Simulation summary

| crystal | space group | system | theory | remark | ω_max(Γ) [cm-1] | experiment |
|---|---|---|---|---|---|---|
| ordered Ge0.7Si0.3 | R3m | - | GFN1-xTB (tight binding) | without LO-TO splitting | 376 | - |
| SrCaAu2Zn | Imm2 | - | HSE06 | without LO-TO splitting | 154 | - |
| VWNbC3 | Imm2 | - | PET-OMat-S (machine-learned potential) | without LO-TO splitting | 652 | - |
| orthorhombic WB | - | ε = +1% along [001], all other strain components zero | HSE06 | without LO-TO splitting | 644 | - |
| VCr3B2 | Fmm2 | ε = +1.6% along [001], all other strain components zero | HSE06 | without LO-TO splitting | 704 | - |
| RhAsSe | P213 | pressure: 10 GPa | r2SCAN | without LO-TO splitting | 303 | - |
| Mg2RuH6 | Fm-3m | - | BLYP | without LO-TO splitting | 1984 | - |
| 2H delafossite CuAlO2 | - | - | r2SCAN | without LO-TO splitting | 864 | CuAlO2 (delafossite 3R, R-3m): highest zone-centre phonon = 773 cm⁻¹ (powder, 300 K, Raman spectroscopy) |